Simulation summary

## BiSn$_{6}$Au$_{3}$Sb$_{2}$ in No. 12, +0.75% uniaxial strain along [001]
DFT (PBEsol) results
volume per atom: 25 Å³/atom

## Ta$_{3}$W in No. 71
DFT (PBEsol) results
volume per atom: 17 Å³/atom

## CdLiRbO$_{2}$ in No. 12
MACE-MPA-0 (machine-learned potential) results
volume per atom: 17 Å³/atom

## AlZn3 in R-3m, -1.5% biaxial strain in the (0001) plane
r2SCAN meta-GGA results
volume per atom: 15 Å³/atom

## cubic AlPt$_{3}$, -0.75% uniaxial strain along [111]
MACE-MPA-0 (machine-learned potential) results
volume per atom: 15 Å³/atom

## Sn$_{2}$Ta$_{2}$S$_{7}$Se in No. 156, +1.5% uniaxial strain along [11-20]
HSE06+D3(BJ) results
volume per atom: 20 Å³/atom

## MoGe in No. 129
r2SCAN meta-GGA results
volume per atom: 15 Å³/atom

## In$_{2}$ScAlN$_{4}$ in No. 10
mBEEF results
volume per atom: 11 Å³/atom

## SrTe in No. 194, at 3 GPa
DFT-LDA results
volume per atom: 33 Å³/atom

## Zn$_{4}$AgInLa$_{6}$ in No. 139, +2.4% uniaxial strain along [001]
HSE12 results
volume per atom: 28 Å³/atom

## Mo$_{2}$C in No. 164
SevenNet-l3i5 (machine-learned potential) results
volume per atom: 13 Å³/atom

## Mg$_{3}$CdSeTe$_{3}$ in No. 160, at 2 GPa
DFT-LDA results
volume per atom: 30 Å³/atom

## zincblende MgSe
WC results
volume per atom: 27 Å³/atom

## AgCu2Al in P4/mmm
PET-OMAD-S (machine-learned potential) results
volume per atom: 13 Å³/atom

## Bi$_{2}$CaSrO$_{6}$ in No. 146, -2.25% biaxial strain in the (10-10) plane
r2SCAN meta-GGA results
volume per atom: 15 Å³/atom

## KNO2 in Imm2
GAM results
volume per atom: 19 Å³/atom
lab value: KNO2 (Cm): volume 18.41 Å³/atom (diffraction)

## MoC in No. 63
optB88-vdW results
volume per atom: 11 Å³/atom

## Al$_{3}$BN$_{2}$P$_{2}$ in No. 115, at 8 GPa
MS2 results
volume per atom: 12 Å³/atom

## Au$_{4}$CaBaSi$_{4}$ in No. 65
DFT-LDA results
volume per atom: 19 Å³/atom

## Ta$_{2}$TiZrSi$_{2}$ in No. 107
HSE06 hybrid DFT results
volume per atom: 17 Å³/atom

## Sr$_{3}$GeO$_{5}$ in No. 215, at 20 GPa
DFT (PBEsol) results
volume per atom: 14 Å³/atom

## ordered AlP$_{0.25}$Sb$_{0.75}$ in No. 121
MACE-MPA-0 (machine-learned potential) results
volume per atom: 27 Å³/atom

## GaBNSb in No. 8
DFT (PBEsol) results
volume per atom: 15 Å³/atom

## CdZnFe$_{2}$Ti$_{8}$ in No. 139
r2SCAN+rVV10 results
volume per atom: 15 Å³/atom